| Compound | Symmetry | expt. | Theory | Result |
|---|---|---|---|---|
| TlCr5Se8 (thallium chromium selenide) | C2/m, #12 | volume = 20.76 Å³/atom (diffraction) | r2SCAN+rVV10 | volume 21.3 Å³ per atom |
| Ni2SiO4 | Fd-3m | C44 = 106 GPa (spinel, single crystal, 298 K) | vdW-DF3-opt2 | elastic constant C33 345 GPa; elastic constant C44 85.2 GPa; elastic constant C66 85.2 GPa |